DFT results

[GGA-PBEsol] trigonal Ti3O (space group P-31c, no. 163): atomic volume = 13.2 A^3/atom [experiment: volume 13.72 Å³/atom (diffraction)]